Al2S3 in R-3c by GGA-PBE -> hole conductivity effective mass (directional harmonic mean) 0.722 m_0
zincblende ZnSe in F-43m, biaxially strained by -3% in the (001) plane by WC -> calculated E_g^dir 1.201 eV; vs measured: unstrained ZnSe (F-43m): band gap = 2.82 eV
Ba2Ta2O7 in Imma, biaxially strained by +2.25% in the (010) plane by HSE06@PBE -> calculated bandgap energy 4.8 eV
ordered Sc0.5Al0.5N in R-3m, uniaxially strained by +3% along [11-20] by optB88-vdW -> hole conductivity effective mass (directional harmonic mean) 0.487 m_0, strain energy 9.519 meV atom⁻¹, tension-positive uniaxial stress 9.908 GPa
MoVS3Se in P3m1, biaxially strained by -2.4% in the (0001) plane by WC -> average DOS within approximately ±0.2 eV of the Fermi level 0.500 states/eV per atom, spin polarisation near the Fermi level -9.40 %, largest atomic spin magnetic moment 0.170 μB
FePd in Pm-3m, at 1.5 GPa by r²SCAN (remark: not the ground state) -> average DOS within approximately ±0.2 eV of the Fermi level 1.022 states/eV per atom, mean carrier speed at the Fermi energy 3.415 10⁵ m/s, spin polarisation near the Fermi level -77.94 %, largest atomic spin magnetic moment 3.242 μB; vs measured: FePd (CuAuI type, P4/mmm) at ambient pressure: ordered moment = 2.85 μB (for Fe)
alpha-Ti3AlC2 by GGA-PBE -> formation enthalpy -0.8 eV per atom
ordered KTa0.5Nb0.5O3 in Pm, biaxially strained by -2.25% in the (001) plane by GGA-PBEsol -> softest optical mode frequency at q = 0 (negative if unstable) 73.95 cm-1
TaNbC in P-3m1, biaxially strained by +1.5% in the (11-20) plane by PET-OMat-S (machine-learned potential) -> strain energy 9.061 meV atom⁻¹, half-trace of the in-plane stress tensor (compression negative) 6.599 GPa
D03 Fe3Al by MEAM (force field) -> softest optical mode frequency at q = 0 (negative if unstable) 232.3 cm-1
zincblende CdTe in F-43m, [110]–[001] shear strain: +1.5% by Stillinger-Weber (force field) (remark: without LO-TO splitting) -> ω_max(Γ) 170 cm-1; vs measured: unstrained CdTe (F-43m): highest zone-centre phonon = 141 cm⁻¹ (Raman scattering)
InGaAlP3 in Cm by PET-OMAD-S+D3(BJ) (machine-learned potential) -> formation enthalpy -0.3 eV per atom